Calculated properties

Q: What does vdW-DF2 give for InGa2B3N6 (P3m1)?
A: The theoretical electronic band gap is 0.7 eV.

Q: What does PBEsol give for Hg6STe5 (P-4m2)?
A: The ΔH_f is -0.1 eV atom⁻¹.

Q: What does r2SCAN give for In2GaAl2N5 (R3m)?
A: The CBM effective mass is 0.16 m_e.

Task: estimate the optB88-vdW result for CsRbSnF6 (P3m1).
Answer: CBM effective mass 0.67 m_e

In experiments on WC (Fm-3m), the band gap is 0 eV (cubic, a metal, no gap).
Task: estimate the LDA result for WC (Fm-3m).
Answer: theoretical electronic band gap 0.0 eV

Q: What does r2SCAN give for Hf4CrCN4 (R3m)?
A: The density of states within about 0.2 eV of the Fermi energy is 0.233 states/eV per atom, the electron spin polarization in an energy window around E_F is -8.78 % and the highest spin moment of any atom is 2.378 Bohr magnetons.

Q: What does LAK give for Na2PdO6 (R-3) (remark: doubtful)?
A: The CBM effective mass is 0.59 m_e.

Q: What does r2SCAN give for Hf2Zr3O10 (C2/m) (+1.5% shear strain between [001] and [010])?
A: The E_strain is 0.557 meV per atom and the shear stress σ_s is 1.099 GPa.

Task: estimate the PBE result for NaFeN (P6_3mc) (+1% biaxial strain in the (10-10) plane, other dimensions held) (remark: without LO-TO splitting).
Answer: ω_max(Γ) 658 1/cm

In the lab, CrMnO4 (Cmcm) shows a volume of 12.84 Å³/atom (298 K, diffraction).
Task: estimate the SevenNet-l3i5 (machine-learned potential) result for CrMnO4 (Cmmm).
Answer: mean atomic volume 10 A^3/atom

Q: What does Stillinger-Weber (force field) give for CdZnSSe (P3m1)?
A: The mean atomic volume is 24 A^3/atom.

Task: estimate the r2SCAN result for MnFe2 (P-3m1) (-3% biaxial strain in the (0001) plane).
Answer: mean atomic volume 10 A^3/atom

Q: What does AM05 give for a two-dimensional structure of B2PN?
A: The lowest zone-centre optic mode frequency (negative when imaginary) is 85.03 1/cm.

Q: What does r2SCAN give for Pt3NiGe2Si2 (Pm)?
A: The density of states within about 0.2 eV of the Fermi energy is 0.288 states/eV per atom.

Q: What does revTPSS give for TeSe (P6_3mc) (remark: doubtful: it includes the strain energy of another functional's geometry)?
A: The relative total energy (C2 phase taken as zero) is 344.9 meV per atom.

Task: estimate the r2SCAN result for TiMo (R-3m).
Answer: lattice parameter along the a axis 3.039 Å, lattice constant c 12.15 Å, density 7.373 g/cm3, mean nearest-neighbor separation 2.679 Å, shortest bond length from Mo to its first coordination sphere 2.679 Å and maximum first-shell Mo–neighbour separation r_max 3.039 Å

Q: What does PBE+D3(BJ) give for CuBiAsCl (R3m) (at 3 GPa)?
A: The lattice parameter along the a axis is 3.808 Å, the lattice constant c is 23.70 Å, the density is 6.411 g/cm3, the mean nearest-neighbor separation is 2.416 Å, the shortest bond length from As to its first coordination sphere is 2.317 Å and the maximum first-shell As–neighbour separation r_max is 2.317 Å.

Q: What does PBEsol give for pseudobrookite ferric titanate (+3% biaxial strain in the (100) plane)?
A: The magnetization M is 0.0 μ_B/atom.

Task: estimate the r2SCAN result for sodium carbonate (C2/m) (+3% biaxial strain in the (001) plane, other dimensions held).
Answer: theoretical minimum direct band gap 4.640 eV

Task: estimate the r²SCAN+D3(BJ) result for CuHgO2 (P3m1).
Answer: density of states within about 0.2 eV of the Fermi energy 0.775 states/eV per atom and Fermi-surface average of v_F 1.945 10⁵ m/s

In experiments on Pt (Fm-3m), the shear modulus is 64 GPa (fcc), the Young's modulus is 173 GPa (fcc), the C11 is 346.7 GPa (fcc, 298 K), the C12 is 250.7 GPa (cubic, single crystal) and the C44 is 76.5 GPa (single crystal, 300 K).
Q: What does EAM (force field) give for platinum?
A: The modulus of rigidity (Hill average) is 42.99 GPa, the aggregate Young's modulus Y (VRH) is 121.6 GPa, the elastic constant C11 is 264.8 GPa, the elastic constant C12 is 222.5 GPa and the elastic constant C44 is 68.95 GPa.

Task: estimate the PBE result for cobalt(II,III) oxide (Fd-3m) (-1.5% biaxial strain in the (001) plane).
Answer: magnetization M 0.0 μ_B/atom

Task: estimate the GFN1-xTB (tight binding) result for Si15C (Amm2).
Answer: bulk modulus K 89 GPa

Task: estimate the AM05 result for MnFePdNi5 (Amm2).
Answer: magnetization M 1.2 μ_B/atom